Computed values

Calculations on ZrSi₂ (space group Cmcm) with vdW-DF-cx yield a lattice constant a of 3.687 Å, a lattice parameter b of 14.675 Å and a c-axis lattice parameter of 3.665 Å. In experiments on it, a = 3.698, b = 14.761, c = 3.665 Å (X-ray powder diffraction, on the paper's own axes).

Calculations on Sb2O3 (space group Fd-3m) with r²SCAN+rVV10 yield a ΔE_f of -1.45 eV atom⁻¹. In the lab, Sb2O3 (Fd-3m) shows a formation enthalpy of -336.8 kcal/mol for Sb4O6 (senarmontite, cubic).

Calculations on MnPd (space group Pm3̄m) with revPBE (remark: in its own antiferromagnetic order) yield a net magnetic moment μ of 0.00 μB/atom.

Calculations on omeiite (OsAs2) (space group Pnnm) with rev-vdW-DF2 yield a volume per atom of 17.2 Å³ per atom. In the lab, it shows a volume of 16.66 Å³/atom (298 K, diffraction).

Calculations on CsCl-type LaAg (space group Pm3̄m) with vdW-DF-cx yield a lattice constant a of 3.757 Å. As measured, LaAg (Pm-3m) has a = 3.76 Å (diffraction).

With revPBE+D3, we obtain for brannerite-type MgV₂O₆ (space group C2/m) a lattice constant a of 9.386 Å, a lattice parameter b of 3.433 Å, a c-axis lattice parameter of 6.812 Å and a β angle of 112.23 °. Measurements on MgV2O6 (C2/m) find a = 9.296, b = 3.5, c = 6.741 Å (monoclinic brannerite-type, powder XRD, on the paper's own axes).

Calculations on NdTe2 (space group P4/nmm) with PBEsol yield a ΔE_f of -1.29 eV atom⁻¹.

With MS2, we obtain for rock-salt HfN a P-wave velocity of 6.06 km s⁻¹, a transverse sound velocity of 3.42 km s⁻¹ and a Debye temperature of 494 K. Measurements on it find a Debye temperature of 421 K (calorimetric).

Calculations on Ca₃ZrSi₂O₉ (space group P2₁/c) with PBE+D3 yield a lattice constant a of 7.377 Å, a lattice parameter b of 10.202 Å, a c-axis lattice parameter of 10.423 Å and a β angle of 91.09 °.

Calculations on half-Heusler MnIrSn with optB86b-vdW (remark: in its own antiferromagnetic order) yield a net magnetic moment μ of 0.00 μB/atom.

With r²SCAN+D4, we obtain for geikielite (MgTiO₃) a total (electronic + ionic) dielectric constant of 17.7. Measurements on it find a static permittivity of 17 (ceramic, at 1 MHz).

With RPBE, we obtain for InI (space group Cmcm) (remark: it relaxed far from the starting structure) a volume per atom of 58.6 Å³ per atom. Measurements on it find a volume of 37.20 Å³/atom (diffraction).

With HSE06, we obtain for ThSi2-type BaGe₂ (space group I4₁/amd) a lattice constant a of 4.780 Å and a c-axis lattice parameter of 14.714 Å. As measured, it has a = 4.769, c = 14.737 Å (diffraction).

With PBE0, we obtain for Ba₂ZnV₂O₈ (space group P2₁/c) a lattice constant a of 7.983 Å, a lattice parameter b of 16.234 Å, a c-axis lattice parameter of 6.153 Å and a β angle of 90.37 °.

Calculations on β-NaFeO2-type LiInS₂ with LAK yield a lattice constant a of 6.989 Å, a lattice parameter b of 8.129 Å and a c-axis lattice parameter of 6.587 Å. In the lab, it shows a = 6.874, b = 8.033, c = 6.462 Å (orthorhombic wurtzite-type (beta-NaFeO2 type), Pna21 setting, X-ray diffraction, on the paper's own axes).

With vdW-DF-cx, we obtain for Cr₂SiO₄ (space group Fddd) (remark: in its own antiferromagnetic order) a net magnetic moment μ of 0.00 μB/atom.

Calculations on C15 LaRh₂ with vdW-DF3-opt2 yield a ΔE_f of -0.71 eV atom⁻¹.

With DD-RSH-CAM with spin-orbit coupling, we obtain for M'-YTaO₄ (structure relaxed at the r²SCAN level) a calculated band gap of 6.92 eV. Experiment gives it an optical gap of 5.1 eV (at an unstated temperature, from absorption and luminescence, on a powder).

With RPBE, we obtain for orthorhombic Sb₂Se₃ (remark: it relaxed far from the starting structure) a calculated min. direct gap of 1.06 eV. When it is measured, the smallest direct gap is 1.22 eV.

With optB88-vdW, we obtain for CeCoIn₅ (space group P4/mmm) a lattice constant a of 4.633 Å and a c-axis lattice parameter of 7.568 Å. As measured, it has a = 4.601, c = 7.54 Å (diffraction).

Calculations on HfMo₂ (space group Fd3̄m) with r²SCAN+D3 yield a ΔE_f of -0.16 eV atom⁻¹. In the lab, it shows a formation enthalpy of -0.06633 eV/atom (powder, high-temperature direct synthesis calorimetry).

With r²SCAN0, we obtain for InTe (space group Fm-3m) a TO(Γ) frequency of 80.0 cm⁻¹.

Calculations on B2 TiOs (space group Pm3̄m) with BLYP yield a lattice constant a of 3.132 Å. In experiments on it, a = 3.07 Å (CsCl type).

With r²SCAN0, we obtain for K3SbS4 (space group Cmc21) a highest Γ-point phonon frequency including LO-TO splitting of 408 cm⁻¹.